Formula & Symmetry & Case & lab value & Method & Remark & V/N [Å3/atom] \\
\hline
RuPSe & P2$_{1}$/c & (001) in-plane biaxial strain of +2.25% & - & PET-OMat-S (machine-learned potential) & - & 17 \\
CdSbCl & P2$_{1}$/m & - & - & HSE06+D3(BJ) & doubtful: it relaxed to a cell whose proportions differ from the given one's by over 8% & 28 \\
hexagonal gadolinium oxide & P-3m1 & (10-10) in-plane biaxial strain of -2.4% & unstrained Gd2O3 (Ia-3): volume = 15.80 Å³/atom (293 K, diffraction) & PBEsol & - & 14 \\
ScCuZnAl & F-43m & - & - & PET-OMAD-S (machine-learned potential) & - & 15 \\